Calculated properties

- AuFeOTe in Cmme, orthorhombic, -0.75% biaxial strain in the (001) plane: PBE (remark: doubtful: the average over energy may be far from the value at the Fermi level itself, and can even change the other way) D(E) averaged from about 0.4 eV below to about 0.4 eV above EF 0.723 states/eV per atom
- Li₂W₂O₇ in P1̄, triclinic, -1% biaxial strain in the (001) plane: optB88-vdW V/N 12.3 Å³ per atom; vs observed: unstrained Li2W2O7 (P-1): volume = 12.26 Å³/atom (diffraction)
- cubic Mg₂Ge: r2SCAN GH 49.03 GPa, isotropic Young's modulus in the Voigt–Reuss–Hill (VRH) scheme 114.1 GPa, single-crystal elastic constant C11 124.2 GPa, single-crystal elastic constant C12 22.82 GPa, single-crystal elastic constant C44 47.95 GPa; vs observed: shear modulus = 46.9 GPa (single crystal, isotropic average of measured single-crystal elastic constants), C11 = 117.9 GPa (sound velocities), C12 = 23 GPa (sound velocities), C44 = 46.5 GPa
- Ca₃Ag₃P₂As in P6̄, hexagonal, -3% uniaxial strain along [1-100]: PBEsol average transverse strain 0.799 %
- β-InSe: revPBE+D3(BJ) bulk elastic modulus 30 GPa; vs observed: InSe (3-layer polytype, R3m): bulk modulus = 24 GPa (single crystal, single-crystal X-ray diffraction under pressure)
- monoclinic WO3 in P21/c: PBE calculated direct gap Eg,dir 1.650 eV; vs observed: smallest direct gap = 3.5 eV (direct optical gap, photoelectrochemical)
- AgCrHfS₄ in P2/m, monoclinic: PBE magnetic moment 0.43 μB per atom
- C14 TaCr₂, +1.2% biaxial strain in the (11-20) plane: PBE V/N 14.1 Å³ per atom; vs observed: unstrained TaCr2 (P63/mmc): volume = 14.11 Å³/atom (diffraction)
- BaSrHfZrO₆ in F4̄3m, cubic: LAK V/N 14.7 Å³ per atom
- Fe3Co2Pd2 in R3m: LDA maximum site-projected spin moment 2.473 Bohr magnetons
- ZrSe₂, 2D sheet: HSE06@PBE conduction band minimum below the vacuum level 4.69 eV
- Li2TaNbO6 in R-3, +1.6% biaxial strain in the (0001) plane, other dimensions held: TPSS me* 0.60 m_0
- YNbO₄ in P2/c, monoclinic: PBEsol min. optical phonon freq. at Γ (imag. as negative) 142.7 1/cm
- CdPb₃Cu₂O₆ in P4mm, tetragonal: rev-vdW-DF2 (remark: doubtful) maximum site-projected spin moment 0.113 Bohr magnetons
- Ta₃Nb₃Ga₂ in Pmm2, orthorhombic: WC calculated bandgap energy 0.00 eV
- NaPbSi in P6₃/mmc, hexagonal, on the lattice of InPbSi: r2SCAN calculated bandgap energy 0.00 eV
- SrMgO₂ in P4/mmm, tetragonal: PBEsol hole eff. mass (directional harmonic avg.) 1.050 m_0, GH 73.51 GPa, isotropic Young's modulus in the Voigt–Reuss–Hill (VRH) scheme 180.9 GPa, single-crystal elastic constant C11 202.7 GPa, single-crystal elastic constant C12 72.38 GPa
- cubic Li₃Bi in Fm3̄m, cubic: PBE0 calculated bandgap energy 1.23 eV; vs observed: band gap = 0.7 eV (thermal gap)
- Ag₆AsPS₆ in R3, rhombohedral, -1.2% uniaxial strain along [0001]: mBJ calculated bandgap energy 1.79 eV
- TaNb₃C₂N₂ in Pmm2, orthorhombic, -1.5% biaxial strain in the (100) plane: MACE-MPA-0 (machine-learned potential) V/N 10.9 Å³ per atom
- Sn₂N₂S in P6₃/mmc, hexagonal: PET-MAD-S 1.6 (machine-learned potential) min. optical phonon freq. at Γ (imag. as negative) -37.47 1/cm
- Ba₂MnVSb₄ in I4̄m2, tetragonal, +3% biaxial strain in the (001) plane, other dimensions held: PBEsol (remark: not the ground state) D(E) averaged from about 0.2 eV below to about 0.2 eV above EF 0.656 states/eV per atom, degree of spin polarisation around EF -12.52 %, maximum site-projected spin moment 3.273 Bohr magnetons, average in-plane normal stress (+ tensile, − compressive) 2.543 GPa
- Pt₂GeSi in P2₁/m, monoclinic: MACE-MPA-0 (machine-learned potential) (remark: without LO-TO splitting) highest phonon wavenumber at q = 0 (without LO–TO splitting) 352 1/cm
- Sn₂NF₄I in Pmmm, orthorhombic: PBEsol E_f -1.02 eV per atom